First-principles data

compound & symmetry & case & measured & theory & result \\
\hline
Ta₄LaNa₃O₁₂F₂ & R3̄m, rhombohedral & - & - & DFT-r2SCAN & calculated density 6.73 g/cc; E_hull (compound itself excluded from the hull) -20 meV atom⁻¹; cohesive energy (E_coh) 6.60 eV/atom \\
CuSbS3 & R-3 & - & - & HSE06+D3 & ΔE_f -0.2 eV/atom \\
La₄N₃ (011̄8) & R3̄m, rhombohedral & - & - & rev-vdW-DF2 & WF 2.5 eV \\
Ag2S3 & Fdd2 & Sb on S's site & - & the study of a defect (r2SCAN+rVV10, along one configuration coordinate) & full width at half height of the defect luminescence band at room temperature 0.22 eV; Huang-Rhys factor of the defect 6.9 \\
In7V8WO32 & C2/m & - & - & HSEsol & ΔE_f -2.2 eV/atom \\
NbTiC₂ & R3̄m, rhombohedral & - & - & DFT-PBEsol & G 212 GPa; Young's modulus 512 GPa \\
Sc₅YN₅ & Cm, monoclinic & - & - & DFT-r2SCAN & V/N 13 Å^3/atom \\
Zn₄KP₃ & P4/mmm, tetragonal & - & - & DFT-HSE06 & theoretical direct gap E_g^dir 1.07 eV \\
Ta2PdS6 & C2/m & - & - & r2SCAN+rVV10 & total magnetic moment per atom 0.0 μ_B/atom \\
L12 Rh₃Ta & - & - & - & DFT-PBEsol & G 172 GPa; Young's modulus 432 GPa \\
MgBeTe2 & I-42d & - & - & r2SCAN+rVV10 & G 23 GPa; Young's modulus 59 GPa \\
TiP & F4̄3m, cubic & - & - & DFT-r2SCAN & V/N 21 Å^3/atom \\
PtNi₃Si₄ & P2₁/m, monoclinic & - & - & DFT-r2SCAN & G 91 GPa; Young's modulus 234 GPa \\
ScVMoO7 & P-1 & (010) surface & - & r2SCAN+U & surface formation energy 0.3 J/m2 \\
HfP2S6 & Fdd2 & - & - & DFT-r2SCAN & calculated density 2.89 g/cc; E_hull (compound itself excluded from the hull) -34 meV atom⁻¹; cohesive energy (E_coh) 4.22 eV/atom \\
Ni5Si2 & Cccm & - & - & DFT-PBEsol & total magnetic moment per atom 0.0 μ_B/atom \\
ZrHfO₄ (111̄) & P2₁, monoclinic & - & - & DFT-r2SCAN & surface formation energy 1.4 J/m2 \\
Cd₄MgTe₅ (112̄0) & P3m1, trigonal & - & - & r2SCAN+rVV10 & VBM depth below vacuum 5.7 eV \\
HfAu₃Te₄ (100) & P4̄3m, cubic & - & - & DFT-r2SCAN & surface formation energy 0.3 J/m2 \\
Al₂Pd₅Pr & I4/mmm, tetragonal & - & - & DFT-r2SCAN & calculated density 9.22 g/cc; E_hull (compound itself excluded from the hull) -25 meV atom⁻¹; total DOS at the Fermi energy 0.26 per eV per atom \\
L12 ScPt3 & Pm-3m & (211) surface & - & DFT-PBEsol & WF 4.6 eV \\
MgBiO₃ & R3, rhombohedral & - & - & DFT-r2SCAN & electronic contribution to the dielectric constant from r2SCAN 5.11 \\
Ir₆Sc₁₇LaO₃₆ & P1, triclinic & - & - & r2SCANh & theoretical energy band gap 3.4 eV \\
Ru₂YB₂ & Fddd, orthorhombic & - & - & DFT-r2SCAN & total magnetic moment per atom 0.0 μ_B/atom \\
ZrGe₂O₆ & P3̄1m, trigonal & - & - & DFT-r2SCAN & ΔE_f -2.4 eV/atom \\
NaCa4B3N6 & Im-3m & - & - & DFT-r2SCAN & B_0 91 GPa \\
Cu4CdZnSn2S8 & P-42m & - & - & r2SCAN+rVV10 & ΔE_f -0.5 eV/atom \\
La3Ge5 & Fdd2 & - & - & DFT-r2SCAN & V/N 25 Å^3/atom \\
V₂Ca₂O₇ & P1̄, triclinic & - & - & DFT-r2SCAN & G 42 GPa; Young's modulus 106 GPa \\
pyroxene LiGe₂VO₆ & - & - & ordered moment 1.14 μB (monoclinic pyroxene, antiferromagnetic, powder, for V, neutron scattering) & r2SCAN+U & maximum magnetic moment on an individual atom 1.50 μB; magnetic polarization J 0.00 T; lowest energy among non-FM spin configurations, referenced to FM -9 meV per magnetic atom \\
orthorhombic Sb₂S₃ & - & - & density 4.6 g/cm³ (293 K), cohesive energy 3.12 eV per atom (heats of formation) & r2SCAN+rVV10 & calculated density 4.38 g/cc; cohesive energy (E_coh) 3.25 eV/atom \\
Zn₂HgMg₂Se₅ & C2, monoclinic & - & - & r2SCAN+rVV10 & theoretical energy band gap 1.8 eV \\